When triclinic Ti4NbW3Cu4 (P-1, No. 2) (pressure: 2.5 GPa) is calculated with PET-OMat-S (machine-learned potential), the volume per atom is 14.8 Å^3/atom. We ran r²SCAN on orthorhombic Ag3AsS4 (Pmn21, No. 31) (+4.5% [100]/[010] shear strain) and found that its directional harmonic mean hole mass ⟨1/mh*⟩⁻¹ is 0.670 m_0, its E_strain is 1.650 meV atom⁻¹ and its shearing stress is 0.519 GPa. We ran PBEsol on chalcopyrite AgInSe2 (I-42d) and found that its volume per atom is 27.3 Å^3/atom. When it is measured, the volume is 27.00 Å³/atom (diffraction). We ran AM05 on tetragonal CaSO4 (I41/a, No. 88) and found that its calculated bandgap is 5.88 eV. When cubic Cd3HgTe4 (Pm-3m, No. 221) is calculated with rMS-RPBEl, the DOS within ~0.2 eV of EF is 0.436 states/eV per atom. When cubic AmP (Fm-3m, No. 225) is calculated with AM05, the net magnetization is 3.00 μ_B/atom. We ran PET-OMat-S (machine-learned potential) on FeCoNi4Zn2C2 (I4/mmm) and found that its C44 is 74.92 GPa, its VRH Poisson's ratio is 0.319, its isotropic aggregate VP is 6.325 km/s, its polycrystalline shear wave velocity is 3.261 km/s and its θD from the mean sound velocity is 495.8 K. When Li5NBr2 (Immm) is calculated with TASK (remark: doubtful), the directional harmonic mean hole mass ⟨1/mh*⟩⁻¹ is 4.680 m_0. We ran PET-OMat-S (machine-learned potential) on tetragonal CuRuNb2 (P4/mmm, No. 123) and found that its C11 is 175.8 GPa, its C12 is 222.8 GPa, its C13 is 184.2 GPa, its C33 is 199.9 GPa and its C44 is 60.88 GPa. We ran r²SCAN on trigonal V2Ru (P-3m1, No. 164) and found that its volume per atom is 13.2 Å^3/atom. When tetragonal IrRhGe4 (P4/mmm, No. 123) is calculated with PET-OMAD-S (machine-learned potential), the heat of formation is -0.29 eV per atom. We ran PET-OMat-S (machine-learned potential) on V12Sn2SiGe (Fm-3) and found that its lowest zone-center optical phonon frequency (negative if imaginary) is 112.3 cm⁻¹. When orthorhombic PbCd3SeTe3 (Pmm2, No. 25) (-0.5% (001) biaxial strain) is calculated with WC, the electron effective mass m* is 0.25 m_0. We ran r²SCAN on W2TiTa2C5 (R3m) (on the lattice of Cr2TiTa2C5) (remark: doubtful) and found that its DOS within ~0.2 eV of EF is 0.350 states/eV per atom. When a freestanding sheet of TaReS2Se2 is calculated with MVS, the calculated min. direct gap is 1.520 eV. When Cs2GaH4F (P4/mmm) is calculated with mTASK, the calculated bandgap is 4.60 eV. We ran rev-vdW-DF2 on trigonal ZrMo3S7Te (P3m1, No. 156) and found that its volume per atom is 19.7 Å^3/atom. When monoclinic CoPt4Ni8 (C2/m, No. 12) is calculated with PBEsol, the net magnetization is 0.64 μ_B/atom. We ran PBEsol on hexagonal BaMnCO3F2 (P63/m, No. 176) (FM ordering) and found that its heat of formation is -2.35 eV per atom. When rhombohedral Rb3KIn4P4H4 (R3m, No. 160) is calculated with HSE06 (remark: doubtful: two programs disagree under PBEsol), the directional harmonic mean hole mass ⟨1/mh*⟩⁻¹ is 0.310 m_0. When LaCr2Si2 (I4/mmm) (-0.8% uniaxial strain along [110]) is calculated with MACE-MPA-0 (machine-learned potential), the volume per atom is 17.9 Å^3/atom. We ran rev-vdW-DF2 on orthorhombic PdNS2F6 (Cmmm, No. 65) and found that its volume per atom is 14.6 Å^3/atom. When triclinic C4H9NO2S (P-1, No. 2) is calculated with r2SCAN+D3(BJ)-ATM, the volume per atom is 8.6 Å^3/atom. As measured, it has a volume of 8.78 Å³/atom (135 K, diffraction). When hexagonal Ta6FeBi2 (P-62m, No. 189) is calculated with MACE-MPA-0 (machine-learned potential), the C44 is 84.25 GPa, the VRH Poisson's ratio is 0.359, the isotropic aggregate VP is 4.018 km/s, the polycrystalline shear wave velocity is 1.885 km/s and the θD from the mean sound velocity is 238.4 K. When Y3C (R-3m) (at 1.5 GPa) is calculated with optB88-vdW, the DOS within ~0.2 eV of EF is 1.072 states/eV per atom and the average Fermi velocity is 1.925 10⁵ m/s. When orthorhombic Ge2Te (Cmcm, No. 63) (cell parameters taken from Si2Te) is calculated with HSE06, the DOS within ~0.2 eV of EF is 0.096 states/eV per atom. When rhombohedral LuAuO2 (R-3m, No. 166) is calculated with HSE06, the calculated bandgap is 3.60 eV. When orthorhombic In6PSb5 (Pmm2, No. 25) is calculated with PBEsol, the volume per atom is 32.9 Å^3/atom. We ran PBEsol on rhombohedral RuCoNi2Si8 (R-3m, No. 166) and found that its volume per atom is 13.3 Å^3/atom. We ran PBEsol on triclinic LaNiO4 (P-1, No. 2) and found that its heat of formation is -1.72 eV per atom. When monoclinic BaSrBi2O6 (Cm, No. 8) is calculated with MS1 (remark: doubtful: the gap is so narrow that the bands may be crossed or inverted), the calculated bandgap is 0.07 eV. When V3CoNi3Si5 (R3m) is calculated with MACE-MPA-0 (machine-learned potential), the G_VRH is 48.01 GPa, the Young's modulus (Voigt–Reuss–Hill average) is 129.1 GPa, the C11 is 202.2 GPa, the C12 is 100.5 GPa, the C13 is 111.9 GPa and the C33 is 194.8 GPa.